DFT results

| formula | symmetry | observed | theory | remark | enthalpy of formation [eV/atom] |
|---|---|---|---|---|---|
| ordered Cd0.2Mg0.8S | R3m, rhombohedral | - | revPBE | doubtful: it includes the strain energy of another functional's geometry | -1.31 |
| FeCoB | Fmmm | - | DFT (LDA) | doubtful: it includes the strain energy of another functional's geometry | -0.34 |
| Sc4ZnPb | P-6m2, hexagonal | - | SevenNet-0 (machine-learned potential) | - | -0.31 |
| La2MnTiS6 | Fm-3m, cubic | - | MACE-MPA-0 (machine-learned potential) | - | -1.38 |
| CoInCu | P3m1 | - | DFT-PBE | - | 0.43 |
| Mo6NiTe8 | R-3 | - | SevenNet-l3i5 (machine-learned potential) | - | -0.14 |
| Pb3ZrTi2O9 | P4mm, tetragonal | - | SevenNet-0 (machine-learned potential) | doubtful: it relaxed to a cell whose proportions differ from the given one's by over 8% | -2.38 |
| ZrSiO4 (zirconium orthosilicate) | F-43m, cubic | ZrSiO4 (phase not stated): formation enthalpy -3.5125 eV/atom (298 K) | SevenNet-l3i5+D3(BJ) (machine-learned potential) | - | -2.92 |
| beta-Nb2N | P-31m | formation enthalpy -0.8832 eV/atom (298.15 K, combustion bomb calorimetry) | SevenNet-0 (machine-learned potential) | - | -0.87 |
| Sr2CoB2O6 | P2_1/c, monoclinic | - | PBE+U | - | -2.83 |
| InScMn2O6 | P-3m1, trigonal | - | LAK | doubtful: it includes the strain energy of another functional's geometry | -2.55 |
| Pb3SnTi2O9 | P4mm | - | LAK | doubtful: it relaxed to a cell whose proportions differ from the given one's by over 8% | -2.36 |
| ScPb2TaO6 | Amm2, orthorhombic | - | DFT-PBE | - | -2.37 |
| Ti2Fe4SnC | P4/mmm, tetragonal | - | DFT-r2SCAN | doubtful: it includes the strain energy of another functional's geometry | 0.46 |
| D019 trititanium aluminide | - | formation enthalpy -100 kJ/mol | DFT-PBEsol | doubtful: it includes the strain energy of another functional's geometry | -0.28 |
| ZrWN2 | P-6, hexagonal | - | DFT (LDA) | doubtful: it includes the strain energy of another functional's geometry | -1.50 |